[DFT-HSE06] MgCu₂SiS₂Te₂ [No. 42]: theoretical density = 4.504 g cm⁻³, avg. NN distance rNN = 2.340 Å, cell length a = 8.110 Å, b-axis length = 8.235 Å, lattice parameter c = 11.01 Å, mean interatomic distance between tellurium and its 4 nearest neighbouring atoms = 2.607 Å
[DFT-HSE06] Na4MoN2SO [P1]: volume per atom = 17.7 A^3/atom
[HSE12s] PtRh₄ [No. 87]: calculated VBM–CBM gap = 0.00 eV
[DFT-HSE06] Cd₂Zn₅S₆Se [No. 160], point defect Se_Zn× (site 1 of 5), 42-atom cell: calculated largest spacing between adjacent energy levels near the Fermi level = 1.831 eV, calculated electronic gap between occupied and empty levels = 1.831 eV
[DFT-r2SCAN] Cd3ZnS4 [R3m], Li substituting for Zn, 1 in 4: cell length a = 4.061 Å, lattice parameter c = 40.17 Å, mean distance between the dopant and its 4 nearest neighbours = 2.472 Å, lattice volume change on a per-atom basis = 0.112 %
[DFT-r2SCAN] YCuAl [No. 189] (remark: doubtful: the cell's symmetry or starting geometry may have kept it from a lower structure): cell length a = 7.154 Å, lattice parameter c = 3.861 Å; vs expt.: a = 7.046, c = 4.038 Å (hexagonal ZrNiAl type, 300 K, powder XRD)
[DFT-r2SCAN] Al₆P₃AsSb₂ [No. 6], point defect As_Sb× (site 1 of 2), 24-atom cell: average outward movement of the atoms coordinating the defect site = -0.144 Å, maximum atomic displacement in the host lattice = 0.163 Å
[DFT-HSE06] LaTaN₂O [No. 57], point defect Oᵢ×, 40-atom cell, from the pure elements (remark: doubtful: it includes the strain energy of another functional's geometry): formation energy E_f = -0.13 eV
[DFT-PBEsol] Ru₂Ni [No. 63]: volume per atom = 12.4 A^3/atom
[rVV10] MnFe₂Co₉ [No. 123] (remark: doubtful: it includes the strain energy of another functional's geometry): formation energy from the elements = 0.06 eV per atom
[DFT (LDA)] Au3Al2 [Pnma], (100) surface, 17.9 Å film (remark: doubtful: it includes the strain energy of another functional's geometry): specific surface energy = 1.53 J/m²
[DFT-HSE06] ordered TaW₀.₈Mo₀.₂ [No. 123] (remark: doubtful: it includes the strain energy of another functional's geometry): formation energy from the elements = -0.12 eV per atom